Computed values

lanthanum oxybromide (P4/nmm), at 1.5 GPa / r²SCAN / mean atomic volume 21 Å³ per atom; vs observed: LaOBr (P4/nmm) at ambient pressure: volume 21.07 Å³/atom (diffraction)
As1 Ga3 In2 P4 (R3m) / GFN1-xTB (tight binding) / mean atomic volume 24 Å³ per atom
Al2 As1 Ga3 Sb4 (R3m), -2.4% uniaxial strain along [0001] / GGA-PBEsol / mean atomic volume 27 Å³ per atom
Hf1 S3 Se3 Sn2 (P3m1) / optB88-vdW / mean atomic volume 25 Å³ per atom
Ba2 O6 Ta1 Tl1 (Fm-3m), -0.8% uniaxial strain along [001] / r2SCANh / mean atomic volume 15 Å³ per atom
In1 Ti3 (I4/mmm) / HSE / mean atomic volume 18 Å³ per atom
Al1 As1 In1 P1 (R3m) / optB86b-vdW / mean atomic volume 25 Å³ per atom
wurtzite zinc selenide (P6_3mc) / GGA-PBEsol / mean atomic volume 22 Å³ per atom; vs observed: volume 22.39 Å³/atom (diffraction)
Ga3 Rh2 Ru1 (P4/mmm) / GGA-PBEsol / mean atomic volume 13 Å³ per atom
L10 IrMn (P4/mmm), +2.25% uniaxial strain along [001] / SevenNet-l3i5 (machine-learned potential) / mean atomic volume 13 Å³ per atom; vs observed: unstrained IrMn (P4/mmm): volume 13.53 Å³/atom (diffraction)
Cd1 O6 Ti1 W1 (P312) / r²SCAN / mean atomic volume 12 Å³ per atom
magnesium carbonate (P321), +2% uniaxial strain along [0001] / r²SCAN / mean atomic volume 9 Å³ per atom; vs observed: unstrained MgCO3 (R-3c): volume 9.29 Å³/atom (diffraction)
KGeO6I (P312), -1.2% uniaxial strain along [1-100] / HSE / mean atomic volume 15 Å³ per atom
Ca2 N1 Pt1 Zn1 (P4/mmm) / optB88-vdW / mean atomic volume 18 Å³ per atom
BaSnV2O8 (P-3m1) / GGA-PBEsol / mean atomic volume 16 Å³ per atom
Ag1 Au1 C6 Cu1 Na3 (Cm) / GGA-PBEsol / mean atomic volume 18 Å³ per atom
Mo3 N4 W1 (P-6m2), +0.8% uniaxial strain along [11-20] / PET-OMat-S (machine-learned potential) / mean atomic volume 10 Å³ per atom
Ag1 Au1 Zr2 (Pmm2) / r²SCAN / mean atomic volume 20 Å³ per atom
Al1 Cu1 Sn1 (Ima2) / r²SCAN / mean atomic volume 17 Å³ per atom
K2NaLiZn2Se4 (C222) / GGA-PBEsol / mean atomic volume 24 Å³ per atom
fluorine (R-3m) / rVV10 (remark: doubtful: two programs disagree under rVV10) / mean atomic volume 13 Å³ per atom
Hf3 P4 Ti1 (P3m1), at 5 GPa / r2SCAN-L / mean atomic volume 17 Å³ per atom
hafnium diselenide (R-3m), +3% biaxial strain in the (0001) plane / DFT-LDA / mean atomic volume 25 Å³ per atom
F3 N1 Zn3 (Pm-3m) / r²SCAN / mean atomic volume 11 Å³ per atom